GGA-PBEsol gives Al8As7P (space group P3m1) a calculated band-gap energy of 1.60 eV.

GGA-PBE predicts that the (100) tetragonal LaCu₂Ge₂ surface (space group I4/mmm) (4.2 Å film) has a calculated band-gap energy of 0.00 eV.

PBEsol+U gives rhombohedral ordered Mg₀.₅Zn₀.₅Si₀.₅Ge₀.₅O₃ (space group R3) a calculated band-gap energy of 3.51 eV.

In experiments on PtS2 (1T layered, P-3m1), the band gap is 1.03 eV (few layers, film, 3.8 nm, 77 K, STS). DFT-LDA predicts that a freestanding sheet of 1T-PtS₂ (1 layer) has a calculated band-gap energy of 1.71 eV.

GGA-PBEsol predicts that the (100) monoclinic YScInN₃ surface (space group C2/m) (9.8 Å film) has a calculated band-gap energy of 0.83 eV.

HSE06@PBE gives the (100) orthorhombic ordered In₀.₂Ga₀.₈P surface (space group Imm2) (7.9 Å film) a calculated band-gap energy of 1.97 eV.

GGA-PBEsol predicts that a thin film exposing the (0001) face of Zr₃CN (about 10 Å thick, with B for the outermost C) has a calculated band-gap energy of 0.00 eV.

r²SCAN predicts that the (010) orthorhombic PtPd₃Ni₂Si₃ surface (space group Amm2) (21.1 Å film) has a calculated band-gap energy of 0.00 eV.